La2NiPdZn (space group Imm2)
functional: r²SCAN
cell parameter a: 4.494 Å
cell length b: 8.579 Å
cell length c: 5.624 Å
calculated density: 7.786 g/cm^3
avg. NN distance rNN: 2.758 Å
min. Pd–1NN distance: 2.734 Å

C2H6Zn (space group P21/c)
functional: B3LYP
computed Eg: 5.80 eV

La2CrCu3P4 (space group P-4m2)
functional: r2SCAN+SOC
computed Eg: 0.00 eV

CH4N2Se (space group P-421m), +3% biaxial strain in the (001) plane
functional: HSE06+BSE
Eb^exc of the direct-exciton ground state: 2.393 eV
photon energy of the first optically allowed exciton resonance: 3.307 eV

CsSbTe2 (space group R3m)
functional: HSE
mean atomic volume: 39.4 A^3/atom

Pt5Ga3 (space group Pbam), -1% uniaxial strain along [001]
functional: PET-MAD-S 1.6 (machine-learned potential)
mean atomic volume: 15.0 A^3/atom
measured: unstrained Pt5Ga3 (Cmmm): volume = 14.74 Å³/atom (diffraction)

LaScAl2O6 (space group P4/mmm), at 6 GPa
functional: HSE
computed Eg: 3.50 eV

PoSe3 (space group Im-3m), +0.75% biaxial strain in the (001) plane
functional: r²SCAN
electronic density of states near the Fermi level (within about 0.2 eV): 0.570 states/eV per atom
⟨vF⟩: 12.75 10⁵ m/s
energy difference ΔE with respect to the unstrained lattice: 0.740 meV atom⁻¹
mean in-plane normal stress in the tension-positive convention: 0.873 GPa